First-principles data

crystal & symmetry & system & functional & remark & result & experiment \\
\hline
ordered Mg$_{0.5}$Zn$_{0.5}$O & #156 & -4.5% biaxial strain parallel to (0001) & DFT-PBE & - & atomic volume 12 Å³ per atom & - \\
PbSnAsBi & #160 & - & revPBE & - & enthalpy of formation 0.1 eV/atom & - \\
PdTeSe & #14 & uniaxial [001] strain of +0.8% & DFT-PBE & - & longest Te–X distance (X = first-shell neighbor) 2.832 angstrom; ⟨ε$_{⊥}$⟩ -0.415 % & - \\
ordered Ge$_{0.25}$Si$_{0.75}$O$_{2}$ & #12 & uniaxial [001] strain of +1% & DFT (LDA) & - & calculated E$_{g}$^dir 4.096 eV & - \\
ordered HfSe$_{0.75}$S$_{1.25}$ & #8 & - & r2SCAN+rVV10 & - & calculated band-gap energy 1.1 eV & - \\
ordered Zr$_{0.25}$Ti$_{0.75}$O$_{2}$ & #65 & applied [100]–[010] shear of +1.5% & RPBE & - & calculated E$_{g}$^dir 2.001 eV & - \\
Mg$_{4}$PI$_{5}$ & #189 & - & optB88-vdW & without LO-TO splitting & ω$_{max}$(Γ) 386 cm^-1 & - \\
Sc2BiAl3O9 & Cmmm & - & DFT-PBE & - & calculated density 5.685 g/cm^3; mean nearest-neighbour distance 1.936 angstrom; lattice parameter along the a axis 5.236 angstrom; unit-cell edge length b 15.82 angstrom; unit-cell parameter c 3.693 angstrom; average Bi-site bond length (20 nearest neighbors) 2.894 angstrom & - \\
Cd2SeTe & C2 & - & DFT (LDA) & doubtful: it includes the strain energy of another functional's geometry & enthalpy of formation -0.4 eV/atom & - \\
CrNbN$_{2}$ & #123 & NM calculation & DFT (LDA) & - & atomic volume 9 Å³ per atom & - \\
Y$_{2}$CO & #166 & - & MACE-MPA-0 (machine-learned potential) & without LO-TO splitting & ω$_{max}$(Γ) 511 cm^-1 & - \\
ordered SnZr$_{0.5}$Ti$_{0.5}$O$_{3}$ & #25 & uniaxial [001] strain of +2% & DFT-PBE & - & lattice parameter along the a axis 3.938 angstrom; unit-cell edge length b 7.809 angstrom; unit-cell parameter c 4.754 angstrom; calculated density 5.367 g/cm^3; mean nearest-neighbour distance 2.003 angstrom; shortest Ti–neighbor distance in the first coordination shell 1.715 angstrom & - \\
Mg$_{2}$CdZn$_{3}$O$_{6}$ & #156 & +1% biaxial strain parallel to (0001) & DFT-PBE & - & atomic volume 13 Å³ per atom & - \\
NbMoSe$_{4}$ & - & 2D sheet & optB88-vdW & - & work function Φ 5.7 eV & - \\
Cu$_{2}$ScAlO$_{4}$ & #164 & - & SevenNet-0 (machine-learned potential) & - & C$_{44}$ 25.12 GPa & - \\
LiFeSb2O7 & C2 & - & DFT-r2SCAN & - & largest single-site spin moment (m$_{max}$) 4.130 μB & - \\
α-quartz SiO2 & P3221 & - & BKS (force field) & - & atomic volume 13 Å³ per atom & volume = 12.54 Å³/atom (diffraction) \\
Y$_{4}$Fe$_{3}$B$_{6}$ & #166 & - & DFT-PBE & - & lattice parameter along the a axis 5.330 angstrom; unit-cell parameter c 21.86 angstrom & - \\
Ca$_{3}$SiS & #156 & - & GW (G₀W₀@PBE) & - & calculated band-gap energy 1.5 eV & - \\
BaMn2Bi2 & I4/mmm & +2.4% biaxial strain in the (100) plane & SevenNet-l3i5 (machine-learned potential) & - & atomic volume 30 Å³ per atom & - \\
2H-tungsten(IV) sulfide & #194 & - & optB88-vdW & - & atomic volume 18 Å³ per atom & volume = 17.68 Å³/atom (diffraction) \\
RbFeCrF6 & Imma & - & DFT-r2SCAN & - & total magnetic moment per atom 0.0 Bohr magnetons per atom & - \\
PtO & P42/mmc & - & DFT-r2SCAN & without LO-TO splitting & ω$_{max}$(Γ) 644 cm^-1 & highest zone-centre phonon = 657 cm⁻¹ (B1g, highest of Raman-active modes only, Raman scattering) \\
bismuth sulphide (Bi$_{2}$S$_{3}$) & #166 & +1.5% biaxial strain parallel to (0001) & r2SCAN+D4 & - & atomic volume 27 Å³ per atom & unstrained Bi2S3 (Pnma): volume = 25.11 Å³/atom (diffraction) \\